First-principles data

r2SCAN+rVV10 run on KIn(TeO3)2 [Pnma] finished: lattice constant a = 13.198 Å, lattice constant b = 5.853 Å, lattice constant c = 8.091 Å; vs observed: a = 13.304, b = 5.834, c = 8.251 Å (298 K, diffraction, on the paper's own axes)